Simulation summary

With rev-vdW-DF2, we obtain for monoclinic SnBr4 (tin bromide) (space group P21/c) a V/N of 36.4 Å³ per atom. Experiment gives SnBr4 (P21/c) a volume of 38.96 Å³/atom (diffraction).
Calculations on MnBi (space group P63/mmc) with DFT-LDA yield a magnetic moment of 1.53 μ_B/atom. In experiments on MnBi (P63/mmc), the net moment is 2.05 μB/atom (at 5 K, by magnetometry, on a single crystal).
With GGA-PBEsol, we obtain for a two-dimensional crystal of MoSe2 (molybdenum selenide) (-0.5% uniaxial strain along the shortest lattice vector) a VBM depth below vacuum of 5.35 eV.
With GGA-PBE, we obtain for hawleyite (CdS) (at 6 GPa) a calculated lowest direct bandgap of 1.174 eV. Experimentally, CdS (zincblende, F-43m) at ambient pressure has a band gap of 2.4 eV (300 K, direct).
With PW91, we obtain for defect pyrochlore CsW2O6 ((001) biaxial strain, ε = +2%) a N(E) within ~0.4 eV of EF of 0.504 states/eV per atom.
With GW (G0W0@PBE), we obtain for orthorhombic GeS (space group Pnma) (+2% uniaxial strain along [001]) a calculated lowest direct bandgap of 1.603 eV. Experiment gives unstrained GeS (Pnma) a smallest direct gap of 1.59 eV (single crystal, 295 K, photoreflectance).
Calculations on beta-Si3N4 ((10-10) biaxial strain, ε = -0.5%) with PBE0@PBE yield a calculated lowest direct bandgap of 6.777 eV. In experiments on unstrained Si3N4 (cubic spinel, Fd-3m), the band gap is 4.8 eV (powder, soft X-ray absorption and emission spectroscopy).
With r²SCAN, we obtain for orthorhombic AuIn4 intermetallic (space group Ccce) ((010) biaxial strain, ε = +2%) a d_max from Au to its first coordination shell of 2.877 angstrom and an out-of-plane strain ε⊥ for the (010) orientation of -2.462 %.
With HSE, we obtain for monoclinic TaVO5 (tantalum vanadium oxide) (space group P2/m) a calculated band gap of 1.63 eV.
With Tersoff (force field), we obtain for alpha-quartz SiO2 ((0001) biaxial strain, ε = +2.4%) a ΔE vs. the undeformed cell of 5.138 meV/atom and a half-trace of the in-plane stress tensor (compression negative) of 2.508 GPa.
Calculations on rhombohedral In6TeO12 (space group R-3) with GGA-PBE yield a calculated lowest direct bandgap of 1.137 eV.
With GGA-PBEsol, we obtain for a two-dimensional crystal of GeInSbTe4 (remark: doubtful) an EA of 4.92 eV.
With optB88-vdW, we obtain for rock-salt ScN (space group Fm-3m) (+1.5% uniaxial strain along [001]) a lowest Γ-point phonon frequency excluding acoustic modes (imaginary reported as negative) of 232.3 cm^-1.
With GGA-PBEsol, we obtain for CdMn4S5 (space group R-3m) a V/N of 16.1 Å³ per atom.
Calculations on orthorhombic MgAl2O4 (magnesium aluminum oxide) (space group Imma) with SevenNet-0 (machine-learned potential) yield a bulk elastic modulus of 189 GPa. Measurements on MgAl2O4 (cubic, Fd-3m) find a bulk modulus of 195 GPa (polycrystal, 293 K).
With mBJ, we obtain for orthorhombic ordered Si0.5Ge0.5 (space group Pmma) a calculated band gap of 0.97 eV. Measurements on Si0.5Ge0.5 (alloy, amorphous) find an optical gap of 1.43 eV (film, hydrogenated a-Si,Ge:H, about 50 at.% Ge, magnetron sputtered, Tauc plot).